At the PET-OMAD-S (machine-learned potential) level, ZrAuAl2 [P4/mmm] (remark: without LO-TO splitting) shows a highest Γ-point phonon frequency of 322 cm-1. At the HSE06 level, ordered Mg0.5Cd0.25Zn0.25O [R-3m, No. 166] (at 15 GPa) shows a theoretical smallest direct gap of 3.837 eV. At the HSEsol level, the yttrium ruthenium antimonide YRu2Sb2 [I4/mmm, No. 139] shows a density of states within about 0.2 eV of the Fermi energy of 0.297 states/eV per atom. According to PBEsol, intermetallic Mg3RhGa2 [Immm, No. 71] (-2% uniaxial strain along [100]) (remark: without LO-TO splitting) has a highest Γ-point phonon frequency of 303 cm-1. At the r2SCAN level, PbCs2ClI5 [I4mm, No. 107] shows a density of states within about 0.4 eV of the Fermi energy of 0.556 states/eV per atom and a highest Gamma-point phonon wavenumber of the calculated cell of 219.1 cm-1. According to r2SCAN, intermetallic AgAu [Pmma, No. 51] (on the lattice of PdAu) has an average nearest-neighbor distance of 2.807 Å and an average distance from the Ag site to its 12 nearest neighbors of 2.845 Å. According to PET-MAD-S 1.6 (machine-learned potential), ordered Na0.5Cs0.5TaS2 [P-3m1, No. 164] has a stiffness matrix element C44 of 39.58 GPa, a polycrystalline Poisson's ratio ν (Hill average) of 0.241, a longitudinal sound speed in the polycrystalline material of 4.609 km/s, a polycrystalline shear wave velocity of 2.694 km/s and a Debye temperature Θ_D from the average sound velocity of 327.2 K. According to PBEsol, the strontium palladium oxide SrPdO3 [P6322, No. 182] has an average volume per atom of 14.9 Å³/atom. According to r2SCAN, B3N2As [C222] has an effective mass of electrons of 0.33 m_0. According to Stillinger-Weber (force field), ordered Cd0.5Hg0.25Zn0.25Se0.75S0.25 [Pmm2, No. 25] (+1.2% biaxial strain in the (001) plane) has an average volume per atom of 26.0 Å³/atom. At the N12 level, the tantalum tungsten boride Ta2WB6 [R-3m, No. 166] shows an average volume per atom of 9.0 Å³/atom. Experiment gives GeO2 (P3121) a formation enthalpy of -550 kJ/mol, or -1.9 eV/atom (298 K, thermochemical tables). According to LDA, GeO2 [C2/m] (remark: doubtful: it includes the strain energy of another functional's geometry) has an E_f of -2.04 eV per atom.